Simulation summary

GGA-PBEsol gives VMoSi₃Ge in Cm, monoclinic a near-Fermi-level density of states (DOS, window half-width ≈ 0.2 eV) of 0.357 states/eV per atom.

DFT-LDA predicts that rock salt BN has a V/N of 5.2 Å3/atom. When BN (F-43m) is measured, the volume is 5.91 Å³/atom (diffraction).

GGA-PBEsol gives Li₂ZnGeTe₄ in I-42m, tetragonal a bulk modulus B of 31 GPa.

r2SCAN meta-GGA gives GaAl₃N₄ in P-4m2, tetragonal (+2% biaxial strain in the (100) plane) a V/N of 11.0 Å3/atom.

GGA-PBEsol predicts that BaCuYSe₃ in P2₁/m, monoclinic (remark: without LO-TO splitting) has a highest optical phonon frequency at Γ of 208 cm-1.

r2SCAN meta-GGA gives Ag2Cu in I4/mmm (remark: without LO-TO splitting) a highest optical phonon frequency at Γ of 185 cm-1.

BLYP predicts that AuGeAs2 in C2/m (at 20 GPa) has a V/N of 18.3 Å3/atom.

HSE06+D3 predicts that N₃Cl in Cmc2₁, orthorhombic (at 4 GPa) has a theoretical E_g (direct) of 3.548 eV.

HSE06 hybrid DFT predicts that Sc4NiCu3 in P4/mmm has an enthalpy of formation of -0.33 eV/atom.

PBEsol+SOC predicts that SnGe7C4 in P3m1 (+0.5% uniaxial strain along [11-20]) has a theoretical E_gap of 0.00 eV.

r2SCAN meta-GGA predicts that AlBN₂ in P-4m2, tetragonal (at 2.5 GPa) (remark: without LO-TO splitting) has a highest optical phonon frequency at Γ of 960 cm-1.

GGA-PBEsol gives KTlSeS in Ima2, orthorhombic (remark: doubtful) an ε_∞ (isotropic average) of 6.964 and a polarization-averaged long-wavelength refractive index of 2.639.